Simulation summary

| Compound | Space group | Case | Theory | Remark | Result | experiment |
|---|---|---|---|---|---|---|
| hexagonal molybdenum phosphide | - | ε_biax = -1% in the (0001) plane | r2SCAN meta-GGA | - | D(E) averaged from about 0.2 eV below to about 0.2 eV above EF 0.342 states/eV per atom; mean carrier speed at the Fermi energy 6.859 10⁵ m/s | - |
| ScNbSn4 | I422 | +1.5% biaxial strain in the (110) plane, other dimensions held | optB88-vdW | - | D(E) averaged from about 0.2 eV below to about 0.2 eV above EF 0.733 states/eV per atom | - |
| ordered Ta₀.₅Nb₀.₅N | Imm2 | uniaxial strain ε = +3% along [001] | SCAN | doubtful | D(E) averaged from about 0.2 eV below to about 0.2 eV above EF 0.046 states/eV per atom | - |
| TbTe₂ | P4/nmm | ε_biax = +2.25% in the (001) plane | DFT (PBEsol) | - | D(E) averaged from about 0.2 eV below to about 0.2 eV above EF 2.748 states/eV per atom; DOS spin polarization near EF -93.06 %; max. atomic spin moment ms 5.666 Bohr magnetons; average in-plane normal stress (+ tensile, − compressive) 2.790 GPa | - |
| NbWSe2Te2 | P3m1 | - | PBE+D3(BJ) | - | D(E) averaged from about 0.2 eV below to about 0.2 eV above EF 0.579 states/eV per atom | - |
| TaNbC | P3m1 | +4.5% (10-10) biaxial strain, out-of-plane dimension fixed | r2SCAN meta-GGA | doubtful: the k-mesh, or the interpolation on it, may be too coarse | D(E) averaged from about 0.2 eV below to about 0.2 eV above EF 0.219 states/eV per atom | - |
| NbW3O8 | - | sheet | r2SCAN meta-GGA | - | D(E) averaged from about 0.2 eV below to about 0.2 eV above EF 0.110 states/eV per atom | - |
| ordered VS₁.₅Se₀.₅ | - | freestanding sheet | AM05 | - | D(E) averaged from about 0.2 eV below to about 0.2 eV above EF 0.673 states/eV per atom; DOS spin polarization near EF -16.49 %; max. atomic spin moment ms 0.665 Bohr magnetons | - |
| SnSTe | R3m | pressure: 2 GPa | rSCAN | - | D(E) averaged from about 0.2 eV below to about 0.2 eV above EF 0.547 states/eV per atom; mean carrier speed at the Fermi energy 6.758 10⁵ m/s | - |
| hexagonal gallium telluride | - | - | PBE+D3(BJ) | doubtful | D(E) averaged from about 0.2 eV below to about 0.2 eV above EF 0.015 states/eV per atom | - |
| ordered Sn₀.₅Ge₀.₁₂₅Si₀.₃₇₅ | Pm | - | DFT (PBE) | - | D(E) averaged from about 0.2 eV below to about 0.2 eV above EF 0.083 states/eV per atom | - |
| IrSn2 | Fm-3m | - | PW91 | - | D(E) averaged from about 0.2 eV below to about 0.2 eV above EF 0.470 states/eV per atom; mean carrier speed at the Fermi energy 7.206 10⁵ m/s | - |
| Zr₂CN | P4/mmm | +2.4% (001) biaxial strain, out-of-plane dimension fixed | r2SCAN meta-GGA | - | D(E) averaged from about 0.2 eV below to about 0.2 eV above EF 0.248 states/eV per atom; mean carrier speed at the Fermi energy 8.246 10⁵ m/s | - |
| InBiNF | P3m1 | same cell size and shape as AuBiNF | PBEsol+D3(BJ) | - | D(E) averaged from about 0.2 eV below to about 0.2 eV above EF 0.184 states/eV per atom; mean carrier speed at the Fermi energy 9.985 10⁵ m/s | - |
| Mn₃Fe₃GaGe | P4mm | ε_biax = +2.25% in the (001) plane | r2SCAN meta-GGA | - | D(E) averaged from about 0.2 eV below to about 0.2 eV above EF 0.771 states/eV per atom; DOS spin polarization near EF -65.59 %; max. atomic spin moment ms 3.044 Bohr magnetons | - |
| bcc tungsten | - | - | SCAN | - | D(E) averaged from about 0.2 eV below to about 0.2 eV above EF 0.408 states/eV per atom; mean carrier speed at the Fermi energy 9.072 10⁵ m/s; Drude ħω_p (rms average over x, y and z) 8.132 eV; bulk resistivity × MFP, directional mean 7.905 10⁻¹⁶ Ω m² | plasma energy = 6.4 eV; W (Im-3m): product of resistivity and mean free path = 10.1 10⁻¹⁶ Ω m² (film, by Fuchs' model, Fuchs-Sondheimer fit of resistivity against thickness) |
| GaVS4 | Cmmm | at 6 GPa | DFT (PBE) | - | D(E) averaged from about 0.2 eV below to about 0.2 eV above EF 0.376 states/eV per atom | - |
| AuScAg2 | Fm-3m | - | DFT (PBE) | - | D(E) averaged from about 0.2 eV below to about 0.2 eV above EF 0.687 states/eV per atom; mean carrier speed at the Fermi energy 5.241 10⁵ m/s; stiffness matrix element C11 92.21 GPa; stiffness matrix element C12 104.3 GPa; stiffness matrix element C44 61.05 GPa | - |
| bismuth monoselenide | P6₃/mmc | - | DFT (PBEsol) | doubtful | D(E) averaged from about 0.2 eV below to about 0.2 eV above EF 0.536 states/eV per atom; mean carrier speed at the Fermi energy 6.898 10⁵ m/s | - |
| Pb2BiTaO6 | P4/mmm | - | r2SCAN meta-GGA | - | D(E) averaged from about 0.2 eV below to about 0.2 eV above EF 0.158 states/eV per atom | - |
| half-Heusler MnPtSn | - | ε_biax = +1% in the (111) plane | DFT (PBEsol) | - | D(E) averaged from about 0.2 eV below to about 0.2 eV above EF 0.622 states/eV per atom; mean carrier speed at the Fermi energy 5.067 10⁵ m/s; DOS spin polarization near EF -21.22 %; max. atomic spin moment ms 3.638 Bohr magnetons; ΔE vs. the undeformed cell 1.473 meV/atom; average in-plane normal stress (+ tensile, − compressive) 1.373 GPa | unstrained MnPtSn (cubic half-Heusler, F-43m): ordered moment = 3.52 μB (for Mn, 2 K, powder neutron diffraction) |
| Sn₃TeSe₅ | P3m1 | - | PBE+D3(BJ) | - | D(E) averaged from about 0.2 eV below to about 0.2 eV above EF 0.183 states/eV per atom | - |
| Cu3SbSe4 | R3m | at 1.5 GPa | PBE+D3(BJ) | - | D(E) averaged from about 0.2 eV below to about 0.2 eV above EF 0.550 states/eV per atom | - |
| Fe₄Co₃Pt | P4/mmm | same cell size and shape as Fe₄Co₃Ni | DFT (PBEsol) | - | D(E) averaged from about 0.2 eV below to about 0.2 eV above EF 0.978 states/eV per atom; DOS spin polarization near EF -69.77 %; max. atomic spin moment ms 2.790 Bohr magnetons | - |
| PbSi₃C | C2/m | pressure: 2 GPa | DFT-LDA | - | D(E) averaged from about 0.2 eV below to about 0.2 eV above EF 0.219 states/eV per atom | - |
| HfZrNi6 | P-6m2 | +3% uniaxial strain along [11-20], other dimensions held | DFT (PBE) | - | D(E) averaged from about 0.2 eV below to about 0.2 eV above EF 0.274 states/eV per atom; ΔE vs. the undeformed cell 9.182 meV/atom | - |
| NiIn | P3m1 | on the lattice of AgIn | DFT (PBE) | doubtful | D(E) averaged from about 0.2 eV below to about 0.2 eV above EF 1.185 states/eV per atom; mean carrier speed at the Fermi energy 2.364 10⁵ m/s | - |
| ErNbMo₂ | P2/m | - | DFT (PBEsol) | - | D(E) averaged from about 0.2 eV below to about 0.2 eV above EF 1.796 states/eV per atom; mean carrier speed at the Fermi energy 2.218 10⁵ m/s; DOS spin polarization near EF -48.27 %; max. atomic spin moment ms 2.578 Bohr magnetons | - |
| WSiC₂ | P6₃mc | - | AM05+SOC | - | D(E) averaged from about 0.2 eV below to about 0.2 eV above EF 0.451 states/eV per atom | - |
| WTaS₄ | P-6m2 | - | vdW-DF-cx | - | D(E) averaged from about 0.2 eV below to about 0.2 eV above EF 0.391 states/eV per atom | - |
| VZrCN | R3m | - | DFT (PBE) | - | D(E) averaged from about 0.2 eV below to about 0.2 eV above EF 0.464 states/eV per atom; mean carrier speed at the Fermi energy 3.875 10⁵ m/s | - |
| InAlAsSb | R3m | +4.5% shear strain between [0001] and [11-20] | DFT (PBEsol) | doubtful | D(E) averaged from about 0.2 eV below to about 0.2 eV above EF 0.042 states/eV per atom | - |